With Boltzmann equation in r2SCAN+rVV10, we obtain for tetradymite-type Sb2Te2Se in R-3m an off-diagonal share of the lattice thermal conductivity at 300 K from r2SCAN Boltzmann transport of 8.47 %, a κL anisotropy (max/min) at 300 K from the r²SCAN phonon BTE of 3.73, a minimum over directions of the lattice thermal conductivity (LTC) at 300 K using r²SCAN with a dispersion correction of 0.68 W/(m K), a mode-averaged phonon linewidth normalized by frequency at 300 K in r2SCAN with van der Waals corrections of 3.4 % and an orientation-averaged phonon thermal conductivity at 300 K from r²SCAN Boltzmann transport calculations of 1.92 W/(m K). With r2SCAN+U, we obtain for monoclinic CuF2 in P21/c a net spin moment of 0.00 Bohr magnetons per atom. With DD-r2SCANH with spin-orbit coupling, we obtain for Ba3P4 in Fdd2 an offset of the lowest direct gap above the band gap computed with DD-r²SCANH of 0.00 eV. With r²SCAN, we obtain for Zr3CdO in Pm-3m a heat of formation of -1.16 eV atom⁻¹. With Meep, on r2SCAN+U, we obtain for Ti3O3N2 in Cmcm (gap: own, wavelength: 365, period: 100, width: 30, height: 150) a wire-grid polarizer extinction ratio at 365 nm of 18.1 dB and a transmission of the wire grid at 365 nm of 72 %. Calculations on lead disulfide in P63mc with optB86b-vdW yield a heat of formation of -0.03 eV atom⁻¹. With r²SCAN, we obtain for mercury monoxide in P63mc a cell volume per atom of 17.4 Å³ per atom. In experiments on HgO (Imm2), the volume is 16.13 Å³/atom (diffraction). With r²SCAN, we obtain for the (041) surface of YCo3Ni2 in Cmmm an E_vac − EF of 3.87 eV. With r2SCAN+U with independent particles and r2SCAN+U's gap, at long wavelengths, we obtain for CuV4O11 in Cm a long-wavelength birefringence in the independent-particle approximation of 0.192 and an independent-particle refractive index in the long-wavelength limit of 2.62. With r2SCAN+rVV10, we obtain for SrCaLaBiO6 in P21 a mass density of 6.44 g/cc, an energy above the convex hull of competing phases of -27 meV per atom and a cohesive energy per atom of 5.52 eV atom⁻¹. Calculations on Rb2Cu9CdV6O26 in Pm with Boltzmann equation in r2SCAN+U (remark: without scattering by spins) yield a ratio of maximum to minimum directional lattice thermal conductivity at 300 K from the Boltzmann transport equation with r2SCAN+U of 1.95, a minimum over directions of the lattice thermal conductivity κl at 300 K from Boltzmann transport using r2SCAN with a Hubbard U correction of 0.66 W/(m K) and an average lattice thermal conductivity at 300 K (r2SCAN+U) of 1.04 W/(m K). Calculations on the (0 0 1) surface plane of CoPd5 in Cmmm with r²SCAN yield an E_surf of 1.77 J m⁻².